Computed values

According to r2SCAN+rVV10, triclinic ZnInGaSe$_3$S in #1 has a volume of 24.7 Å³ per atom.
According to r²SCAN, Ce2PdGa12 in P4/nbm has a volume of 19.2 Å³ per atom. Measurements on Ce2PdGa12 (P4/nbm) find a volume of 19.31 Å³/atom (diffraction).
According to r²SCAN, monoclinic KBe$_2$P$_3$O$_{10}$ in #15 has a volume of 12.8 Å³ per atom.
According to r²SCAN, In3Ga8 in Immm has a volume of 21.4 Å³ per atom.
According to r2SCAN+rVV10, monoclinic Y$_4$SbPTe$_2$ in #10 has a volume of 27.6 Å³ per atom.
At the r²SCAN level, tetragonal TiRhIn in #123 shows a volume of 16.9 Å³ per atom.
According to r2SCAN+rVV10, rhombohedral Y$_2$AgSe in #166 has a volume of 25.0 Å³ per atom.
At the r2SCAN+U level, rhombohedral Na$_2$Mn$_2$Cl$_3$F$_3$ in #155 shows a volume of 18.1 Å³ per atom.
According to r²SCAN, hexagonal Sc$_6$MoSb$_2$ in #189 has a volume of 22.8 Å³ per atom.
According to r²SCAN, tetragonal Ta$_4$SiP in #124 has a volume of 15.7 Å³ per atom.
At the r²SCAN level, rhombohedral LaSc$_3$Al$_8$ in #160 shows a volume of 19.2 Å³ per atom.
According to r²SCAN, cubic Ta$_4$Co$_2$N in #227 has a volume of 13.8 Å³ per atom.
According to r²SCAN, rhombohedral NaErO$_2$ in #166 has a volume of 13.4 Å³ per atom. Experiment gives it a volume of 13.72 Å³/atom (diffraction).
At the r²SCAN level, Ta5W in C2/m shows a volume of 17.6 Å³ per atom.
At the r²SCAN level, MgMnB4 in Cmmm shows a volume of 8.7 Å³ per atom.
According to r2SCAN+rVV10, monoclinic TlIn$_2$Ga$_3$I$_6$ in #12 has a volume of 37.6 Å³ per atom.